With HSE, we obtain for BiO$_{12}$P$_{3}$Pb$_{3}$ (Cc) a volume of 15.2 Å³/atom.
With r²SCAN, we obtain for C15 Al$_{2}$Tm a volume of 19.4 Å³/atom.
Calculations on cubic double perovskite Ba2ZnUO6 with HSE yield a volume of 14.8 Å³/atom.
With r²SCAN, we obtain for BHo$_{5}$Te$_{4}$ (I4) a volume of 27.0 Å³/atom.
With r2SCANh, we obtain for GaIn$_{7}$S$_{48}$Sc$_{24}$ (R3) a volume of 21.3 Å³/atom.
Calculations on AgBO2 (Cc) with r²SCAN yield a volume of 14.3 Å³/atom.
With r2SCAN+rVV10, we obtain for Mo$_{2}$O$_{8}$W (P-3m1) a volume of 15.1 Å³/atom.
With r²SCAN, we obtain for CHf$_{20}$Si$_{16}$ (C2) (spin-unpolarized) a volume of 17.4 Å³/atom.
With HSE, we obtain for FeO$_{6}$SbZr (P312) a volume of 11.5 Å³/atom.
Experiment gives CrVO4 (C2/m) a volume of 11.66 Å³/atom (293 K, diffraction). Calculations on alpha-MnMoO4-type chromium(III) vanadate with r2SCAN+U yield a volume of 11.8 Å³/atom.
Calculations on O$_{16}$Sn$_{7}$Ta (C2) with r2SCANh yield a volume of 11.9 Å³/atom.
Calculations on Au$_{8}$MgSn$_{2}$ (Immm) with r²SCAN yield a volume of 19.3 Å³/atom.
With r²SCAN, we obtain for Al$_{16}$Ga$_{8}$In$_{7}$O$_{48}$W (C2) a volume of 11.6 Å³/atom.
Calculations on Zr2AlC MAX phase (P63/mmc) with LDA yield a volume of 16.7 Å³/atom.
With r²SCAN, we obtain for Ca$_{2}$Ga$_{15}$Mg$_{2}$ (R-3m) a volume of 19.2 Å³/atom.
Calculations on AlIr$_{2}$Zn (P4/mmm) with r²SCAN yield a volume of 13.4 Å³/atom.
Calculations on Tm2Ni2Pb (Cmmm) with r²SCAN yield a volume of 19.9 Å³/atom.
With r²SCAN, we obtain for CuGaMg$_{2}$Se$_{4}$ (I-4) a volume of 24.0 Å³/atom.
With r2SCAN+rVV10, we obtain for PmI$_{3}$ (promethium triiodide) (P6$_{3}$/mmc) a volume of 49.5 Å³/atom.
Calculations on Lu3TlC (Pm-3m) with r²SCAN yield a volume of 21.4 Å³/atom.
Calculations on Al$_{2}$O$_{7}$Sn$_{2}$ (C2/c) with HSE yield a volume of 12.9 Å³/atom.
With r2SCAN+rVV10, we obtain for AlPt$_{6}$Tb$_{2}$ (C2/m) a volume of 17.8 Å³/atom.
Calculations on C$_{3}$NScTi$_{2}$V (Amm2) with r²SCAN yield a volume of 10.1 Å³/atom.
With r²SCAN, we obtain for CaGa$_{10}$O$_{16}$ (R3m) a volume of 10.8 Å³/atom.
Experimentally, NdMnO3 (Pnma) has a volume of 11.67 Å³/atom (323 K, diffraction). With r²SCAN, we obtain for perovskite neodymium manganite a volume of 11.8 Å³/atom.
Calculations on CrH$_{3}$NaO$_{6}$Rb$_{2}$ (R3) (spin-unpolarized) with r²SCAN yield a volume of 12.1 Å³/atom.
With r2SCAN+rVV10, we obtain for Cd$_{8}$Hg$_{7}$PtS$_{8}$Se$_{8}$ (P1) (spin-unpolarized) a volume of 26.2 Å³/atom.
With r²SCAN, we obtain for NbRu15B24 (P3m1) a volume of 9.4 Å³/atom.
With r²SCAN, we obtain for Ti5Sn3O (P63/mcm) a volume of 16.6 Å³/atom.
Measurements on Rb (Im-3m) find a volume of 88.14 Å³/atom (77 K, diffraction). With r2SCAN+rVV10, we obtain for Rb (elemental rubidium) (Fm-3m) a volume of 92.2 Å³/atom.
With r2SCAN+rVV10, we obtain for GeSe$_{3}$ (P2$_{1}$/m) a volume of 24.7 Å³/atom.
Calculations on Br$_{2}$ClNPr$_{2}$ (Ibam) with r2SCAN+rVV10 yield a volume of 25.1 Å³/atom.